KBiS2 [P-3m1] was studied in PBEsol on HSE06 bands + SOC, where its direction-averaged μ_e at 300 K equals 68.94 cm²/(V s), its ab-plane electron mobility μ_e at T = 300 K equals 90.24 cm²/(V s) and its electron mobility along the c axis at 300 K equals 26.35 cm²/(V s).

In experiments on GeSe (Pnma), the hole mobility is 70 cm²/(V s) (295 K). In experiments on GeSe (orthorhombic, Pnma), the hole mobility is 100 cm²/(V s) (300 K) and the hole mobility is 60 cm²/(V s). GeSe [P3m1] was studied in PBEsol on HSE06 bands + SOC, where its direction-averaged μ_e at 300 K equals 147.0 cm²/(V s), its ab-plane electron mobility μ_e at T = 300 K equals 156.3 cm²/(V s), its electron mobility along the c axis at 300 K equals 128.4 cm²/(V s), its p-type carrier mobility at 300 K (orientational average) equals 169.7 cm²/(V s), its hole mobility perpendicular to the c axis at 300 K equals 109.4 cm²/(V s) and its μ_h,c (300 K) equals 290.3 cm²/(V s).

RbBaSb [F-43m] was studied in PBEsol on HSE06 bands + SOC, where its direction-averaged μ_e at 300 K equals 163.4 cm²/(V s).

Experiment gives MgO (Fm-3m) an electron mobility of 10 cm²/(V s). MgO [Fm-3m] was studied in PBEsol on HSE06 bands + SOC, where its direction-averaged μ_e at 300 K equals 321.1 cm²/(V s), its longitudinal electron mobility (parallel to stress, 300 K) equals 321.1 cm²/(V s) and its average μ_e perpendicular to the stress direction at T = 300 K equals 321.1 cm²/(V s).